DFT results

compound; symmetry; case; lab value; theory; remark; result
rhombohedral YScLaSbO6; R3, no. 146; -; -; SevenNet-0 (machine-learned potential); -; cell volume per atom 15 Å³/atom
trigonal AlGa2N3(11-20) surface; P3m1, no. 156; film 7.9 angstroms in thickness; -; DFT (LDA); -; electron affinity (EA) 4.2 eV
hcp Li; P63/mmc, no. 194; -; Li (bcc, Im-3m): band gap = 0 eV (a metal, no gap); DFT (LDA); -; calculated E_gap 0.0 eV
tetragonal AlNaGe(100) surface; P4/nmm, no. 129; film 10.5 angstroms in thickness; -; RPBE; -; vacuum work function 3.4 eV
hexagonal SnMn3(0001) surface; P63/mmc, no. 194; film 8.6 angstroms in thickness; -; DFT-PBE; -; vacuum work function 4.4 eV
AuCsBr3 perovskite; I4/mmm, no. 139; -; optical gap = 1.6 eV (distorted perovskite, optical reflectivity); HSE06@PBE; -; calculated min. direct gap 1.338 eV
wurtzite AgI; -; Te replacing I, on 1 of 18 sublattice sites; -; DFT (LDA); doubtful: it includes the strain energy of another functional's geometry; energy of substitution 1.5 eV
orthorhombic Bi2Se3; Pnma; sheet, 2 layers; Bi2Se3 (tetradymite-type, 6 quintuple layers, R-3m): optical gap = 0.5 eV (few layers, film, 6 layers, optical absorption); r²SCAN+D3(BJ); -; calculated min. direct gap 1.380 eV
orthorhombic ZrHfO4; Pban, no. 50; Ta replacing Zr, on 1 of 4 sublattice sites; -; DFT-PBEsol; -; energy of substitution 3.3 eV
B2NAs; C2/m; (010) surface, 5.3 Å film; -; DFT-PBEsol; -; electron affinity (EA) 5.1 eV
trigonal AlGa3N4(11-20) surface; P3m1, no. 156; film 6.3 angstroms in thickness; AlGa3N4 (alloy, P63mc): band gap = 3.95 eV (film, 106 nm, 300 K, spectroscopic ellipsometry); DFT-PBEsol; -; calculated min. direct gap 2.044 eV
cubic CdMg3F8; Pm-3m, no. 221; -; -; DFT-PBEsol; -; highest Γ-point phonon frequency of the simulation cell 485.5 cm⁻¹